| Crystal | Space group | System | Functional | Remark | Highest phonon wavenumber at q = 0 (without LO–TO splitting) [cm^-1] | measured |
|---|---|---|---|---|---|---|
| AgIn2Cu3 | Amm2, #38 | - | PET-OMAD-S (machine-learned potential) | without LO-TO splitting | 189 | - |
| SrC2 | P-1, #2 | on the lattice of CaC2 | PBEsol | without LO-TO splitting | 1928 | unstrained SrC2 (I4/mmm): highest zone-centre phonon = 1850 cm⁻¹ (powder) |
| AgRbC2N2 | R-3m, #166 | - | PBEsol | without LO-TO splitting | 2188 | - |
| Al5Cu2Co2Ag | C2/m, #12 | - | MACE-MPA-0 (machine-learned potential) | without LO-TO splitting | 346 | - |
| Ga2ZnPt2 | P-3m1, #164 | - | r2SCAN | without LO-TO splitting | 222 | - |
| MgTaAu6 | P4/mmm | - | HSE06 | without LO-TO splitting | 211 | - |
| GaSiO3 | P-31m, #162 | - | PBEsol | without LO-TO splitting | 796 | - |
| Na2H11PO8 | Pmn21 | +3% uniaxial strain along [100], other dimensions held | rVV10 | without LO-TO splitting | 3439 | - |
| AlInPbF6 | P312, #149 | - | vdW-DF-C09 | without LO-TO splitting | 539 | - |
| AuGa3O6 | P-1, #2 | - | MACE-MPA-0 (machine-learned potential) | without LO-TO splitting | 676 | - |
| Ag3TeSe3Br | R3m, #160 | - | PET-OMat-S (machine-learned potential) | without LO-TO splitting | 212 | - |
| Cs2NaYbF6 | Fm-3m | - | SevenNet-0 (machine-learned potential) | without LO-TO splitting | 359 | - |
| Pr2ZrO2 | I4/mmm | - | PBEsol | without LO-TO splitting | 446 | - |
| ordered InSe0.5S0.5 | P-6m2, #187 | - | LDA | without LO-TO splitting | 282 | - |
| CuPd9Fe2 | P4/mmm, #123 | - | PET-OMat-S (machine-learned potential) | without LO-TO splitting | 212 | - |
| Mg3BN3 | P4/mmm, #123 | +0.75% biaxial strain in the (100) plane | SOGGA11 | without LO-TO splitting | 1734 | - |
| Ni3Pt4W | I4/mmm, #139 | - | PBEsol | without LO-TO splitting | 236 | - |
| YZr2Se4 | P2/m, #10 | - | MACE-MPA-0 (machine-learned potential) | without LO-TO splitting | 212 | - |
| Ce2SnO | P4/nmm | - | SevenNet-0 (machine-learned potential) | without LO-TO splitting | 271 | - |
| BiSc4Te3 | Pmmm, #47 | - | MACE-MPA-0 (machine-learned potential) | without LO-TO splitting | 195 | - |
| Na2I3BrF2 | I4mm, #107 | - | PBEsol | without LO-TO splitting | 247 | - |
| Fe2Mn | Cmcm | - | MEAM (force field) | without LO-TO splitting | 217 | - |
| AlWSe4 | Cmmm, #65 | - | PET-MAD-S 1.6 (machine-learned potential) | without LO-TO splitting | 372 | - |
| V15Co | Cmmm | - | SevenNet-0 (machine-learned potential) | doubtful: it relaxed to a cell whose proportions differ from the given one's by over 8%; without LO-TO splitting | 228 | - |
| GaPt2YCa | Imm2, #44 | - | MACE-MPA-0 (machine-learned potential) | without LO-TO splitting | 201 | - |
| Al5Co6Ti | Cmmm, #65 | - | SevenNet-l3i5 (machine-learned potential) | without LO-TO splitting | 333 | - |
| SrHfSe3 | Amm2 | - | PBEsol | without LO-TO splitting | 224 | - |
| Fe3CrS4 | P-43m, #215 | - | MACE-MPA-0 (machine-learned potential) | without LO-TO splitting | 354 | - |
| Zn2AuBaSi | I4mm, #107 | - | MACE-MPA-0 (machine-learned potential) | without LO-TO splitting | 215 | - |
| USb | P6_3/mmc, #194 | started as wurtzite | PBEsol | without LO-TO splitting | 162 | - |
| Co2PtGe4 | R-3m, #166 | - | MACE-MPA-0 (machine-learned potential) | without LO-TO splitting | 249 | - |
| Hg2ZnSSe2 | P3m1, #156 | - | PET-OMat-S (machine-learned potential) | without LO-TO splitting | 184 | - |